C6H7N3OS (space group P2_1/c, monoclinic) | HSE06+D3 | cell length a: 11.56 Å | unit cell dimension b: 5.436 Å | c-axis length: 12.23 Å | density ρ: 1.477 g/cc | average nearest-neighbor distance: 1.145 Å | β (conventional cell): 98.44 deg
XeC2O4F2 (space group C2/m, monoclinic), pressurized to 1.5 GPa | rVV10 | cell length a: 6.121 Å | unit cell dimension b: 9.693 Å | c-axis length: 4.642 Å | density ρ: 3.108 g/cc | average nearest-neighbor distance: 1.466 Å | shortest center-to-vertex distance in the O coordination polyhedron: 1.172 Å
Pd2Pb (space group P63/mmc) | r2SCAN | cell length a: 4.660 Å | c-axis length: 5.751 Å | density ρ: 12.90 g/cc | average nearest-neighbor distance: 2.752 Å
NiAg4Al5 (space group P3m1, trigonal), biaxially strained by -3% in the (0001) plane | r2SCAN | cell length a: 2.794 Å | c-axis length: 22.37 Å | density ρ: 6.865 g/cc | average nearest-neighbor distance: 2.685 Å | shortest center-to-vertex distance in the Al coordination polyhedron: 2.446 Å | distance from Al to its farthest first-shell neighbor: 2.836 Å
MoMnFeAl (space group F-43m, cubic) | PBEsol | cell length a: 5.792 Å | density ρ: 7.990 g/cc | average nearest-neighbor distance: 2.508 Å
W2TiMoS8 (space group P3m1, trigonal), biaxially strained by +0.8% in the (0001) plane | r2SCAN+rVV10 | cell length a: 3.234 Å | c-axis length: 24.62 Å | density ρ: 5.716 g/cc | average nearest-neighbor distance: 2.417 Å | shortest center-to-vertex distance in the W coordination polyhedron: 2.421 Å | distance from W to its farthest first-shell neighbor: 2.422 Å
C18Br6 (space group Fdd2, orthorhombic), pressurized to 1.5 GPa | r2SCAN+D3(BJ) | cell length a: 12.82 Å | unit cell dimension b: 21.29 Å | c-axis length: 12.33 Å | density ρ: 2.745 g/cc | average nearest-neighbor distance: 1.427 Å | shortest center-to-vertex distance in the C coordination polyhedron: 1.229 Å [experiment: C18Br6 (Fdd2): a = 13.647, b = 21.689, c = 12.508 Å (150 K, diffraction, on the paper's own axes)]
C28H12F4N4O2S2 (space group P-1, triclinic), pressurized to 1 GPa | r2SCAN+D3(BJ) | cell length a: 6.706 Å | unit cell dimension b: 7.721 Å | c-axis length: 11.39 Å | density ρ: 1.788 g/cc | average nearest-neighbor distance: 1.236 Å | shortest center-to-vertex distance in the N coordination polyhedron: 1.157 Å [experiment: C28H12F4N4O2S2 (P-1): a = 7.971, b = 11.72, c = 7.066 Å (single crystal, 298 K, single-crystal X-ray diffraction, on the paper's own axes)]